Calculated properties

At the LDA level, monoclinic SnHfI₈ [P2, monoclinic] (remark: without LO-TO splitting) shows a maximum zone-center phonon frequency (no LO-TO splitting) of 186 cm-1.

According to r²SCAN, monoclinic Cd₃S₂Se [Cm, monoclinic] has an average volume per atom of 26.6 Å^3/atom.

According to PBEsol+D3(BJ), SbBr3 [C2/m] has a calculated minimum direct band gap of 1.992 eV.

According to MACE-MPA-0 (machine-learned potential), trigonal K₂BaS₂ [P3̄m1, trigonal] has an average volume per atom of 33.3 Å^3/atom.

At the GGA-PBE level, rhombohedral NiFe₅ [R3̄m, rhombohedral] (under biaxial strain of +1.6% in the (112̄0) plane) (remark: doubtful: the average over energy may be far from the value at the Fermi level itself, and can even change the other way) shows an electronic DOS in a window of about ±0.2 eV centered on the Fermi energy of 0.949 states/eV per atom and a spin polarization around the Fermi energy of -50.42 %.

According to GGA-PBEsol, WMoP2As2 [Cm] (+2% uniaxial strain along [001]) has an electronic DOS in a window of about ±0.2 eV centered on the Fermi energy of 0.192 states/eV per atom, a strain energy of 4.216 meV/atom and a uniaxial stress (tension positive) of 4.345 GPa.

According to GGA-PBEsol, tetragonal Hf₂BiNaO₆ [P4/mmm, tetragonal] has a volumetric mass density of 8.481 g/cm³, an average nearest-neighbor distance of 2.188 Å, a cell parameter a of 4.050 Å, a c-axis lattice parameter of 8.176 Å and an average distance from the Hf site to its 6 nearest neighbors of 2.043 Å.

According to GGA-PBE, orthorhombic VTa₂CN₂ [Amm2, orthorhombic] has an average volume per atom of 11.2 Å^3/atom.

At the GGA-PBEsol level, CsMgBr3 [P63/mmc] shows a volumetric mass density of 4.125 g/cm³, an average nearest-neighbor distance of 2.885 Å, a cell parameter a of 7.551 Å, a c-axis lattice parameter of 6.471 Å and an average distance from the Mg site to its 6 nearest neighbors of 2.662 Å.

According to HSE06@PBE, hexagonal ordered W₀.₅Mo₀.₅SSe [P6̄m2, hexagonal] (under biaxial strain of +0.5% in the (0001) plane) has a calculated energy gap of 1.26 eV. In experiments on W0.5Mo0.5SSe (alloy, P63/mmc), the optical gap is 1.74 eV (nanostructure, UV-Vis absorbance).

According to GGA-PBE, rhombohedral AlInO₃ [R32, rhombohedral] (under biaxial strain of -2% in the (101̄0) plane) has a calculated energy gap of 2.69 eV.

According to GGA-PBE, zinc-blende BeS (remark: without LO-TO splitting) has a maximum zone-center phonon frequency (no LO-TO splitting) of 559 cm-1.

According to PET-OMat-S (machine-learned potential), trigonal CuAl₂ [P3̄m1, trigonal] (remark: without LO-TO splitting) has a maximum zone-center phonon frequency (no LO-TO splitting) of 342 cm-1.

At the GGA-PBEsol level, cubic Fe₄ScCa [F4̄3m, cubic] shows an enthalpy of formation of 0.04 eV/atom.

According to GLLB-SC, monoclinic ordered GeS₀.₂₅Se₀.₅Te₀.₂₅ [Pm, monoclinic] (+4.5% [010] uniaxial strain, lateral dimensions fixed) has a hole effective mass mh* harmonically averaged over directions of 0.528 mₑ.

According to GFN1-xTB (tight binding), cubic ordered Sn₀.₂₅Si₀.₇₅C [P4̄3m, cubic] (-1.2% strain applied along the [111] axis) has a strain energy of 1.888 meV/atom and a uniaxial stress (tension positive) of -4.341 GPa.

According to SevenNet-l3i5 (machine-learned potential), tetragonal CuNaF₂ [P4/mmm, tetragonal] has a bulk modulus of 63 GPa.

At the PET-OMat-S (machine-learned potential) level, monoclinic MnRu₃O₈ [C2/m, monoclinic] (remark: without LO-TO splitting) shows a maximum zone-center phonon frequency (no LO-TO splitting) of 659 cm-1.

At the r²SCAN level, rhombohedral SnSi₆C₇ [R3m, rhombohedral] shows a cell parameter a of 3.149 Å, a c-axis lattice parameter of 54.30 Å, a volumetric mass density of 3.968 g/cm³, an average nearest-neighbor distance of 1.893 Å, a shortest bond length from C to its first coordination sphere of 1.838 Å and a d_max from C to its first coordination shell of 2.044 Å.

At the SevenNet-l3i5 (machine-learned potential) level, Co5Ge2Si3 [P4/mmm] (remark: without LO-TO splitting) shows a maximum zone-center phonon frequency (no LO-TO splitting) of 337 cm-1.

At the GGA-PBEsol level, rhombohedral Co₂LaSi [R3̄m, rhombohedral] shows an average volume per atom of 16.7 Å^3/atom.

At the PET-OMat-S (machine-learned potential) level, tetragonal AgSbSe₂ [P4/mmm, tetragonal] shows an average volume per atom of 24.1 Å^3/atom.

According to PET-MAD-S 1.6 (machine-learned potential), WC-type NbN [P6̄m2, hexagonal] (under biaxial strain of +2% in the (0001) plane) has an average volume per atom of 11.3 Å^3/atom. In the lab, unstrained NbN (P-6m2) shows a volume of 10.44 Å³/atom (diffraction).

According to LDA, tetragonal ZrGeO₄ [I4̄m2, tetragonal] (under biaxial strain of +4.5% in the (110) plane, other dimensions fixed) (remark: without LO-TO splitting) has a maximum zone-center phonon frequency (no LO-TO splitting) of 650 cm-1. As measured, unstrained ZrGeO4 (I41/a) has a highest zone-centre phonon of 802 cm⁻¹ (powder, Raman spectroscopy).